Simulation summary

With r2SCAN+rVV10, we obtain for In₂TeS₄ [I4/m] a net magnetic moment of 0.00 μB/atom.

With hybrid DFT (HSE06), we obtain for Ca₄IrO₆ [R-3c] (remark: the magnetic order is undecided) a net magnetic moment of 0.09 μB/atom.

Calculations on Hf₂CS MAX phase with DFT (r2SCAN) yield a volume of 14.8 Å³/atom.

With DFT (r2SCAN), we obtain for glaserite-type Rb₃NaRu₂O₈ a density of 4.03 g/cm³, an energy above competing phases of 2 meV/atom and a cohesive energy of 4.22 eV/atom.

With r2SCAN+rVV10, we obtain for Ca6HfSe8 [Fm-3m] a net magnetic moment of 0.00 μB/atom.

With DFT (r2SCAN), we obtain for Hf5CoSn3 [P63/mcm] a density of 11.86 g/cm³, an energy above competing phases of 18 meV/atom, a cohesive energy of 5.56 eV/atom and a states at Fermi level of 0.67 per eV per atom.

With DFT (r2SCAN), we obtain for a (110)-oriented surface of CuGaSeS [I2₁2₁2₁] a surface energy of 0.47 J/m2.

With DFT (r2SCAN), we obtain for CaCo₂As₂ [I4/mmm] a volume of 16.2 Å³/atom.

Calculations on barium silicofluoride [R-3m] with DFT (r2SCAN) yield a density of 4.44 g/cm³, an energy above competing phases of -159 meV/atom and a cohesive energy of 5.34 eV/atom. In the lab, it shows a density of 4.29 g/cm³ (294 K).

Calculations on GaSbO4 [Cmmm] with DFT (r2SCAN) yield a net magnetic moment of 0.00 μB/atom.

With DFT (r2SCAN), we obtain for a (10-14)-oriented surface of NdTh [R-3m] a surface energy of 0.99 J/m2.

With r2SCANh, we obtain for Mn₅O₈ [C2/m] a largest atomic moment of 4.08 μB, a magnetisation of 0.00 T and a lead of parallel spins over the best other order of -23 meV per magnetic atom. In experiments on it, the ordered moment is 3.8 μB (for Mn, give or take 0.2, the largest of three sites, at 9 K, by neutron diffraction, on a powder).